Simulation summary

gallium monophosphide in R-3m, #166; GW (G₀W₀@PBE); computed band gap E<sub>g</sub> 1.3 eV [expt.: GaP (phase not stated): band gap 2.24 eV (indirect, approximate)]
Mg<sub>2</sub>TiSiO<sub>6</sub> in R-3, #148, R-3 order with 100% unlike pairs; r2SCAN (remark: doubtful); reciprocal of the direction-averaged inverse hole effective mass 2.655 m_e
Be<sub>4</sub>Se<sub>3</sub>S<sub>5</sub> in P1, #1; LDA; reciprocal of the direction-averaged inverse hole effective mass 0.934 m_e
CoBi<sub>2</sub>GeO<sub>6</sub> in R3, #146; PBE; density of states within about 0.2 eV of the Fermi energy 0.590 states/eV per atom; spin polarization near E<sub>F</sub> -100 %; maximum local spin moment 2.486 Bohr magnetons
Pb2CO3Br2 in P4/mbm, at 5 GPa; r2SCAN; reciprocal of the direction-averaged inverse hole effective mass 0.718 m_e
ScGaAl<sub>2</sub>O<sub>6</sub> in R32, #155, R32 order with 25% unlike pairs; PBEsol; cell volume per atom 10 A^3/atom
R8 germanium; AM05; computed band gap E<sub>g</sub> 0.0 eV
Sb<sub>3</sub>As in R-3m, #166; LDA (remark: without LO-TO splitting); highest Γ-point phonon frequency 178 1/cm
silicon(IV) oxide in Pccn, #56, -0.8% biaxial strain in the (100) plane; Tersoff (force field); E<sub>strained</sub> − E<sub>unstrained</sub> 0.751 meV per atom; average in-plane stress (tensile positive) -0.991 GPa
anatase-type tin(IV) oxide; GW (G₀W₀@PBE); computed direct gap E<sub>g</sub>,dir 3.670 eV [expt.: SnO2 (P42/mnm): band gap 3.6 eV (n-type)]
InGa<sub>3</sub>Se<sub>4</sub> in P3m1, #156; PET-MAD-S 1.6+D3(BJ) (machine-learned potential); lowest q = 0 optical phonon frequency ν<sub>opt</sub> (minus sign if imaginary) 18.81 1/cm
trichromium silicide in Pm-3n, #223; PBEsol; unit-cell parameter a 4.472 Å; mass per unit volume 6.837 g/cm^3; avg. NN distance r<sub>NN</sub> 2.302 Å [expt.: a = 4.55 Å (Cr3Si type (A15)), density 6.52 g/cm³ (A15, pycnometric)]
RuPt2NiSi4 in Pm; LDA (remark: doubtful: it includes the strain energy of another functional's geometry); heat of formation -0.7 eV/atom
indium mononitride; PET-MAD-S 1.6 (machine-learned potential); cell volume per atom 16 A^3/atom [expt.: volume 15.39 Å³/atom (diffraction)]
TiVO<sub>4</sub> in Pc, #7, -2.25% uniaxial strain along [010]; PET-OMat-S (machine-learned potential); cell volume per atom 10 A^3/atom
InAuSb2 in P3m1; PBE; density of states within about 0.2 eV of the Fermi energy 0.582 states/eV per atom; average Fermi velocity 5.966 10⁵ m/s
InAlO<sub>3</sub> in R3c, #161; PBEsol; cell volume per atom 10 A^3/atom
CoNi<sub>2</sub>Ag<sub>3</sub> in Cm, #8; vdW-DF-C09; density of states within about 0.2 eV of the Fermi energy 1.544 states/eV per atom; spin polarization near E<sub>F</sub> -76.12 %; maximum local spin moment 1.707 Bohr magnetons
V<sub>3</sub>Sb<sub>2</sub> in R-3m, #166, +1% biaxial strain in the (0001) plane; PBEsol; density of states within about 0.2 eV of the Fermi energy 0.884 states/eV per atom
Hf2ZrTi2N5 in I4/mmm; PBE; unit-cell parameter a 3.152 Å; unit-cell edge length c 22.25 Å; mass per unit volume 9.222 g/cm^3; avg. NN distance r<sub>NN</sub> 2.148 Å
L10 PtZn, +2% biaxial strain in the (001) plane, other dimensions held; PET-OMat-S (machine-learned potential) (remark: without LO-TO splitting); highest Γ-point phonon frequency 168 1/cm
Mg<sub>4</sub>InNbO<sub>8</sub> in I-4, #82; SevenNet-l3i5 (machine-learned potential) (remark: without LO-TO splitting); highest Γ-point phonon frequency 798 1/cm
Pb<sub>2</sub>TiSnO<sub>6</sub> in P4/mmm, #123; PBEsol (remark: doubtful); CBM effective mass 0.71 m_e
BaGa<sub>2</sub>As<sub>2</sub> in P2<sub>1</sub>/c, #14; PBEsol; CBM effective mass 0.34 m_e
Cu3Au-type MnPt<sub>3</sub>, at 3 GPa; LDA; net magnetization 1.0 Bohr magnetons per atom [expt.: MnPt3 (Cu3Au type, Pm-3m) at ambient pressure: saturation moment per atom 1.03 μB (77 K)]
HfCu<sub>2</sub>Al in P4mm, #99; PBE; lowest q = 0 optical phonon frequency ν<sub>opt</sub> (minus sign if imaginary) 118.3 1/cm
ZnGePAs in P3m1, #156; MACE-MPA-0 (machine-learned potential); lowest q = 0 optical phonon frequency ν<sub>opt</sub> (minus sign if imaginary) 73.13 1/cm
InGaAlN<sub>3</sub> in P3m1, #156, -0.75% biaxial strain in the (0001) plane; PBE; CBM effective mass 0.13 m_e
hexagonal La2O3 in P-3m1; PBEsol (remark: doubtful); reciprocal of the direction-averaged inverse hole effective mass 1.899 m_e
CdZnGe<sub>2</sub>O<sub>6</sub> in R3, #146; HSE06@PBE; computed direct gap E<sub>g</sub>,dir 3.356 eV
Rb<sub>2</sub>VWO<sub>6</sub> in P4/mmm, #123; PBE+U; cell volume per atom 13 A^3/atom
cubic barium metatitanate; PET-MAD-S 1.6 (machine-learned potential); lowest q = 0 optical phonon frequency ν<sub>opt</sub> (minus sign if imaginary) -210.5 1/cm